Calculated properties

KYO2 [Fd-3m] by r2SCAN → mean atomic volume 16 Å^3/atom
tetragonal zinc(II) fluoride by r²SCAN+rVV10 → mean atomic volume 11 Å^3/atom; vs observed: volume = 11.56 Å³/atom (293 K, diffraction)